| crystal | symmetry | system | method | remark | result | experiment |
|---|---|---|---|---|---|---|
| Sn2Al2FeMn | P-4m2, No. 115 | -2.4% biaxial strain in the (001) plane | r2SCAN+rVV10 | - | magnetic moment 0.76 μ_B/atom | - |
| ordered Sc0.5In0.5N | P4/mmm, No. 123 | - | PBE | - | computed smallest valence-to-conduction band gap at the same k-point 0.653 eV | - |
| ordered Sc0.8Al0.2N | R-3m, No. 166 | - | SevenNet-l3i5 (machine-learned potential) | - | enthalpy of formation -1.76 eV/atom | - |
| ordered Sn0.5Ge0.5S0.5Te0.5 | R3m, No. 160 | -3.6% biaxial strain in the (0001) plane, other dimensions held | B3LYP | doubtful: the run may have ended in a false, metastable or unconverged electronic or spin state | computed band gap 0.00 eV | - |
| molybdenum trisulfide | - | ultrathin sheet | r2SCAN | doubtful: the cells may differ in a second way, such as a distortion that only some of them made, so their differences needn't come from the stated change | E_vac − E_CBM 5.49 eV | - |
| AlYN2 | P3m1, No. 156 | - | GW (G₀W₀@PBEsol) | - | computed band gap 2.73 eV | - |
| tantalum diselenide | - | ultrathin sheet | PBE | - | average nearest-neighbor distance 2.612 angstrom; distance between the outermost atomic planes 3.306 angstrom; unit-cell parameter a 3.503 angstrom; average of the 6 shortest interatomic distances from the Ta site 2.612 angstrom | - |
| Mn3WSb4 | P2/m | - | PBEsol | - | density 9.153 g/cm3; average nearest-neighbor distance 2.666 angstrom; unit-cell parameter a 5.403 angstrom; lattice constant b 3.745 angstrom; c-axis length 7.494 angstrom; conventional unit cell angle β 90.19 degrees | - |
| ordered Ge0.5Si2.5N4 | Pm, No. 6 | - | revPBE | - | effective mass of electrons 0.52 m₀ | - |
| hexagonal boron nitride | - | - | GFN1-xTB (tight binding) | - | mean atomic volume 9.2 Å^3/atom | volume 9.04 Å³/atom (diffraction) |
| ordered Hf0.5Zr0.5O2 | C2/m, No. 12 | - | PBE | - | enthalpy of formation -3.47 eV/atom | - |
| PtPdCo | P3m1, No. 156 | on the lattice of CoPdNi | PBE | - | magnetic moment 0.83 μ_B/atom | - |
| copper antimony ditelluride | R3m, No. 160 | - | PBE | - | mean atomic volume 32.6 Å^3/atom | - |
| ordered Cd0.5Zn0.5S0.5Se0.5 | Cm, No. 8 | - | PBEsol | - | enthalpy of formation -0.65 eV/atom | - |
| ordered Al0.5Ga0.5P0.25As0.75 | R3m, No. 160 | - | PBEsol | - | enthalpy of formation -0.40 eV/atom | - |
| ordered Nb0.5Ta0.5CrN | P4mm, No. 99 | - | PBE | doubtful: the average over energy may be far from the value at the Fermi level itself, and can even change the other way | near-Fermi-level density of states (DOS, window half-width ≈ 0.2 eV) 0.369 states/eV per atom | - |
| Zr3LiSe6 | P-3m1, No. 164 | - | PBE+D3(BJ) | - | density 5.655 g/cm3; average nearest-neighbor distance 2.669 angstrom; unit-cell parameter a 3.709 angstrom; c-axis length 18.59 angstrom; average of the 6 shortest interatomic distances from the Zr site 2.696 angstrom | - |
| LuScSi2O7 | C2 | - | r2SCAN | - | harmonic mean of the directional hole effective masses 3.140 m₀ | - |
| HfPbO2S | P4/mmm, No. 123 | - | HSE06@PBE | - | computed band gap 2.04 eV | - |
| rutile TiO2 | P42/mnm | +1.8% shear strain between [110] and [001] | rigid-ion Morse (force field) | without LO-TO splitting | ω_max(Γ) 883 cm⁻¹ | unstrained TiO2 (rutile, P42/mnm): highest zone-centre phonon 24.78 THz (B2g mode, Raman scattering) |
| AlIn5P6 | Cm | on the lattice of AlGa5P6 | PBE | - | average nearest-neighbor distance 2.338 angstrom; average of the 4 shortest interatomic distances from the In site 2.414 angstrom | - |
| moganite (SiO2) | C2/c | +2% uniaxial strain along [001] | PET-OMat-S (machine-learned potential) | doubtful | mean atomic volume 13.8 Å^3/atom | unstrained SiO2 (C2/c): volume 12.67 Å³/atom (298 K, diffraction) |
| HfSi4C5 | P3m1, No. 156 | - | optB88-vdW | doubtful | harmonic mean of the directional hole effective masses 0.809 m₀ | - |
| Pt | Fm-3m | - | LAK | - | compression modulus 208 GPa | bulk modulus 278.3 GPa (298 K, isothermal) |
| AgRuNb2 | P4/mmm, No. 123 | - | rev-vdW-DF2 | - | mean atomic volume 16.6 Å^3/atom | - |
| InGaO3 | Cm | +2% uniaxial strain along [010] | PBE | doubtful: it includes the strain energy of another functional's geometry | elastic strain energy -2.878 meV atom⁻¹ | - |
| Be2CaAs2 | P-3m1, No. 164 | - | PBEsol | - | mean atomic volume 17.4 Å^3/atom | - |
| Pt2AuAg | P2/m | +0.75% biaxial strain in the (001) plane | PET-OMat-S (machine-learned potential) | - | elastic strain energy 1.626 meV atom⁻¹; average in-plane stress (tensile positive) 2.050 GPa | - |
| BiAu2AsO8 | C2, No. 5 | - | PBE | - | harmonic mean of the directional hole effective masses 4.180 m₀ | - |
| Hf2ScNaO6 | I-42m, No. 121 | at 8 GPa | optB88-vdW | doubtful | effective mass of electrons 4.52 m₀ | - |
| Cu7InO4 | P2/m, No. 10 | - | TPSS | doubtful: it includes the strain energy of another functional's geometry | enthalpy of formation -0.33 eV/atom | - |
| ordered Ta0.5Nb1.5CN | Pmm2, No. 25 | -1.5% biaxial strain in the (100) plane | PBEsol | doubtful: the k-mesh, or the interpolation on it, may be too coarse | near-Fermi-level density of states (DOS, window half-width ≈ 0.2 eV) 0.443 states/eV per atom | - |